Computed values

r²SCAN predicts that TiSc2BaO6 (space group No. 155) has an average volume per atom of 13.2 Å³ per atom.
Experimentally, VO2 (P42/mnm) has a volume of 9.77 Å³/atom (diffraction). PBE predicts that rutile VO2 (space group P42/mnm) has an average volume per atom of 10.1 Å³ per atom.